## (10-10)-oriented KAlMo2O8 surface (P-3m1, #164), 4.9 Å thick layer
r²SCAN results
remark: doubtful: it includes the strain energy of another functional's geometry
surface energy: 2.2 J/m2

## AlB3N4, sheet
PBEsol results
mean distance to the nearest neighbour: 1.497 Å
height between the outermost atoms: 0.000 Å
lattice constant a: 5.343 Å
mean distance from B to its 3 nearest neighbours: 1.491 Å
mean distance from Al to its 3 nearest neighbours: 1.707 Å

## (11-20)-oriented ordered Cd0.5Zn0.5S surface (R3m, #160), 7.9 Å thick layer
PBEsol results
electron affinity: 4.1 eV

## (001)-oriented Ta surface (Im-3m, #229), 9.8 Å thick layer
PET-MAD-S 1.6 (machine-learned potential) results
surface energy: 2.8 J/m2
measured: Ta (Im-3m): mean surface energy 2.5 J/m² (at the melting point)

## TaW3Se4Te4 (P3m1), neutral Se vacancy (site 3 of 4), 36-atom cell
rVV10 results
density of states within about 0.4 eV of the Fermi level: 0.381 states/eV per atom

## MnFeCo (I4mm, #107)
PET-OMat-S (machine-learned potential) results
energy of formation: 0.0 eV/atom

## TaMoS4 (C2/m, #12), sheet, thickness of 2 layers
LDA results
work function: 6.1 eV

## ZrO2 (P42/nmc), Bi substituting for Zr, 1 in 8
PBEsol results
net spin moment of the cell: 1 μB
largest spin moment on one atom: 0.128 μB

## TiSiC2 (P3m1, #156), aluminum dopant on a silicon site (Al_Si) (site 1 of 2), 1 of 8 replaced
r²SCAN results
remark: doubtful: the moment doesn't fit the electron count, so bands are partly filled on this k-mesh
net spin moment of the cell: 0.746 μB
largest spin moment on one atom: 0.062 μB

## ordered GaP0.4As0.4Sb0.2 (I-4m2, #119)
PET-OMat-S (machine-learned potential) results
shear modulus (Hill average): 38.69 GPa
Young's modulus (Hill average): 95.66 GPa
elastic constant C11: 118.6 GPa
elastic constant C12: 21.32 GPa
elastic constant C13: 42.09 GPa
elastic constant C33: 95.80 GPa

## GeO2 (Pa-3, #205)
rigid-ion Morse (force field) results
volume: 9 Å³/atom
measured: GeO2 (P42/mnm): volume 9.22 Å³/atom (diffraction)

## B2 TiRu (Pm-3m, #221), neutral nitrogen interstitial defect (N_i), supercell size: 32 atoms, chemical potential limit: Ti-rich
PBE results
defect formation energy: 0.1 eV

## (001)-oriented C11b Hf2Cu surface, 16.5 Å thick layer
r²SCAN results
remark: doubtful: it includes the strain energy of another functional's geometry
surface energy: 2.8 J/m2

## CrB4 (Immm, #71)
PBEsol results
lattice constant a: 2.829 Å
lattice constant b: 4.709 Å
lattice constant c: 5.464 Å
density: 4.344 g/cm³
mean distance to the nearest neighbour: 1.795 Å
mean distance from Cr to its 12 nearest neighbours: 2.155 Å
measured: a = 2.866, b = 4.744, c = 5.477 Å (diffraction, on the paper's own axes); CrB4 (Pnnm): density 4.25 g/cm³ (theoretical density)

## ScN, (001) film, ≈9 Å thick, Sc → Al substitution at the outermost Sc sites
PBE results
calculated band gap: 0.6 eV

## RuRhAl2 (P4/mmm, #123)
PET-OMAD-S (machine-learned potential) results
shear modulus (Hill average): 111.7 GPa
Young's modulus (Hill average): 282.1 GPa
elastic constant C11: 348.7 GPa
elastic constant C12: 111.8 GPa
elastic constant C13: 133.2 GPa
elastic constant C33: 330.7 GPa

## tausonite (SrTiO3), neutral strontium antisite on the titanium site (Sr_Ti), periodic cell with 40 atoms
PBE results
remark: doubtful: the moment doesn't fit the electron count, so bands are partly filled on this k-mesh
net spin moment of the cell: 0.671 μB
largest spin moment on one atom: 0.089 μB

## Mg4SnGeSi2N8 (P1)
PBE results
mean electron mass: 0.30 m_e

## ScAlN2 (P3m1), (11-20) surface, 10.0 Å film
r²SCAN results
remark: doubtful: it includes the strain energy of another functional's geometry
surface energy: 1.5 J/m2

## ordered InP0.375As0.625 (Pm, #6), neutral vacant arsenic site (Va_As) (site 2 of 5), 32-atom supercell, elemental reference states
LDA results
remark: doubtful: it includes the strain energy of another functional's geometry
defect formation energy: 2.5 eV

## ordered In0.8Al0.2As (R3m, #160)
PET-MAD-S 1.6 (machine-learned potential) results
lowest optical phonon at the zone centre (negative if imaginary): 32.55 cm⁻¹

## (010)-oriented ordered In0.5Ga0.5N surface (Pmc2_1, #26), 17.5 Å thick layer
PBE results
remark: doubtful: it includes the strain energy of another functional's geometry
surface energy: 1.5 J/m2

## TiSiN2O (Cc, #9)
PBEsol results
shear modulus (Hill average): 44.22 GPa
Young's modulus (Hill average): 116.7 GPa
Poisson's ratio (Hill average): 0.319
longitudinal speed of sound in a polycrystal: 7.683 km/s
transverse speed of sound in a polycrystal: 3.958 km/s
elastic Debye temperature: 546.0 K

## Sr4Sb4Bi3P (I4mm)
LAK results
remark: doubtful: it includes the strain energy of another functional's geometry
energy of formation: -0.5 eV/atom